{"compound": "Na2Li2TeSe", "space_group": "R3m", "system": "(11-20) surface, 4.7 Å film", "method": "PBEsol+D3(BJ)", "ionization potential [eV]": 4.4}
{"compound": "ordered Cd0.5Zn0.5Se", "space_group": "P3m1", "system": "(11-20) slab, 12.4 Å thick film", "method": "PBEsol", "ionization potential [eV]": 5.7}
{"compound": "beta-gallia", "space_group": "C2/m", "system": "(100) slab, 6.0 Å thick film", "method": "revPBE", "ionization potential [eV]": 6.9}
{"compound": "Ga3N2As", "space_group": "Imm2", "system": "(100) surface, 5.1 Å film", "method": "PBEsol", "ionization potential [eV]": 5.2}
{"compound": "ordered K0.4Na0.6Cl", "space_group": "I4/mmm", "system": "(100) slab, 8.4 Å thick film", "method": "r2SCAN", "ionization potential [eV]": 6.3}
{"compound": "dicopper sulfate (Cu2SO4)", "space_group": "Fddd", "system": "isolated sheet, 2-layer slab", "method": "vdW-DF2", "ionization potential [eV]": 5.8}
{"compound": "NaCl-type strontium monotelluride", "system": "(110) slab, 11.7 Å thick film", "method": "PBE", "ionization potential [eV]": 4.0}
{"compound": "In2BSb3", "space_group": "Imm2", "system": "(100) slab, 4.2 Å thick film", "method": "PBEsol", "ionization potential [eV]": 4.8}
{"compound": "Ca2SrF6", "space_group": "Immm", "system": "(110) slab, 6.5 Å thick film", "method": "HSE06@PBE", "ionization potential [eV]": 9.6}
{"compound": "Si2CO2", "system": "isolated sheet", "method": "PBE", "ionization potential [eV]": 7.1}
{"compound": "Li3Cl2I", "space_group": "I4/mmm", "system": "(110) slab, 13.7 Å thick film", "method": "PBEsol", "ionization potential [eV]": 6.2}
{"compound": "ordered Mg0.5Zn0.5Se", "space_group": "R3m", "system": "(11-20) slab, 4.1 Å thick film", "method": "PBEsol", "ionization potential [eV]": 6.1}
{"compound": "tin(IV) oxide (SnO2)", "space_group": "P3_221", "system": "(0001) slab, 10.4 Å thick film", "method": "PBEsol", "ionization potential [eV]": 7.4, "experiment": "SnO2 (P42/mnm): ionisation energy 7.9 eV (valence band maximum relative to vacuum)"}
{"compound": "zirconium disulphide (ZrS2)", "space_group": "P2_1/c", "system": "(010) slab, 9.5 Å thick film", "method": "PBE", "ionization potential [eV]": 4.1, "experiment": "ZrS2 (P-3m1): ionisation energy 6.9 eV (single crystal, (001) face, photoemission threshold)"}
{"compound": "BiSbSTe2", "space_group": "R3m", "system": "sheet, 2 layers", "method": "HSE06@PBE", "remark": "doubtful", "ionization potential [eV]": 5.0}
{"compound": "PtK2Si2", "space_group": "P-3m1", "system": "(11-20) slab, 5.7 Å thick film", "method": "PBEsol", "ionization potential [eV]": 2.9}
{"compound": "clausthalite (lead monoselenide)", "system": "(110) slab, 11.0 Å thick film", "method": "rVV10", "ionization potential [eV]": 4.6}
{"compound": "lanthanum oxytelluride (La2O2Te)", "space_group": "I4/mmm", "system": "(101) slab, 7.9 Å thick film", "method": "PBE", "ionization potential [eV]": 2.8}
{"compound": "zinc-blende GaAs", "space_group": "F-43m", "system": "(110) surface, 8.0 Å film", "method": "HSE06", "ionization potential [eV]": 5.4, "experiment": "ionisation energy 5.49 eV ((110) face, photothreshold)"}
{"compound": "In3GaAs2Sb2", "space_group": "Cm", "system": "(010) surface, 6.6 Å film", "method": "optB88-vdW", "ionization potential [eV]": 4.8}
{"compound": "InGa2AlSb4", "space_group": "P3m1", "system": "(11-20) surface, 4.4 Å film", "method": "LDA", "ionization potential [eV]": 5.3}
{"compound": "H4NBr", "space_group": "P-43m", "system": "(110) surface, 8.4 Å film", "method": "PBE+D3", "ionization potential [eV]": 5.4}
{"compound": "SnO", "space_group": "Pmn21", "system": "sheet, 2 layers", "method": "optB88-vdW", "ionization potential [eV]": 5.2, "experiment": "SnO (P4/nmm): ionisation energy 4.65 eV (film, p-type, measured in air, photoelectron spectroscopy in air)"}
{"compound": "AlGa2P3", "system": "(010)-cut slab, ≈12-Å-thick layer, film plane {110} in the underlying cubic frame", "method": "PBE", "ionization potential [eV]": 5.5}
{"compound": "ordered W0.5Mo0.5Se2", "space_group": "Pmma", "system": "isolated sheet, 2-layer slab", "method": "HSEsol", "ionization potential [eV]": 5.5}
{"compound": "sinoite (disilicon dinitride oxide)", "system": "(010) slab, 11.0 Å thick film", "method": "PBEsol", "ionization potential [eV]": 6.6}
{"compound": "Sn2TiS6", "space_group": "C2/m", "system": "isolated sheet, 2-layer slab", "method": "PBE+D3(BJ)", "ionization potential [eV]": 6.4}
{"compound": "AlInO3", "space_group": "R3c", "system": "(11-20) slab, 10.3 Å thick film", "method": "PBEsol+D3", "ionization potential [eV]": 6.7}
{"compound": "Bi2PbSe4", "space_group": "R-3m", "system": "isolated sheet, 2-layer slab", "method": "rVV10", "ionization potential [eV]": 5.7}
{"compound": "caesium iodide (CsI)", "system": "(001)-cut slab, approximately 12 Å thick, with Ag on the outermost Cs sites", "method": "r2SCAN", "ionization potential [eV]": 6.7}
{"compound": "SnBaS2", "system": "(010)-cut slab, around 12 Å in thickness", "method": "PBEsol", "ionization potential [eV]": 3.8}
{"compound": "Na4H3F", "space_group": "P4/mmm", "system": "(110) slab, 7.1 Å thick film", "method": "HSE06@PBE", "ionization potential [eV]": 5.0}